Calculated properties

Within OFR2, the Ag$_{\mathrm{i}}^{0}$ defect in Ag$_{4}$Sc$_{3}$Ge$_{2}$ (space group P31m, no. 157) (supercell size: 27 atoms, reference: pure elements) (remark: doubtful: it includes the strain energy of another functional's geometry) is found to have a defect formation enthalpy ΔH$_{f}$ of 2.25 eV.
Sn substituting for Zn (site 3 of 4) in MgZn2O3 (space group Amm2) (1 in 8) was studied in DFT (LDA), where its theoretical widest band gap in the vicinity of the Fermi level equals 0.566 eV and its theoretical occupied-unoccupied gap equals 0.566 eV. As measured, MgZn2O3 (alloy, P63mc) has a band gap of 3.99 eV (film, optical transmission).
a Mo$_{3}$Nb$_{2}$Ti(010) slab (space group Cmm2, no. 35) (film 4.5 angstroms in thickness) was studied in DFT-PBEsol, where its near-Fermi-level density of states (DOS, window half-width ≈ 0.2 eV) equals 1.353 states/eV per atom.
The Ag$_{\mathrm{In}}$ defect (site 1 of 2) in epsilon-indium monoselenide (1 out of 16) was studied in HSE06+D3(BJ), where its theoretical widest band gap in the vicinity of the Fermi level equals 0.541 eV. Experiment gives undoped InSe (P-6m2) a band gap of 1.31 eV (4 K, near-band-edge photoluminescence peak).
RaIrPtSe4O2 (space group C2) was studied in mBEEF (remark: doubtful: it includes the strain energy of another functional's geometry), where its ΔH$_{f}$ equals -0.71 eV atom⁻¹.
a Rh$_{6}$ZrSc$_{5}$(010) slab (space group Cmmm, no. 65) (film 13.5 angstroms in thickness) was studied in r2SCAN+rVV10, where its electron work function equals 4.04 eV.
Within DFT (r2SCAN), GeBiSbTe4 (space group P2) is found to have an a of 7.382 Å, a b of 9.230 Å and a lattice parameter c of 7.395 Å.
an Ag$_{4}$Ti(100) slab (space group I4/m, no. 87) (film 12.8 angstroms in thickness) was studied in DFT (r2SCAN), where its electron work function equals 4.33 eV.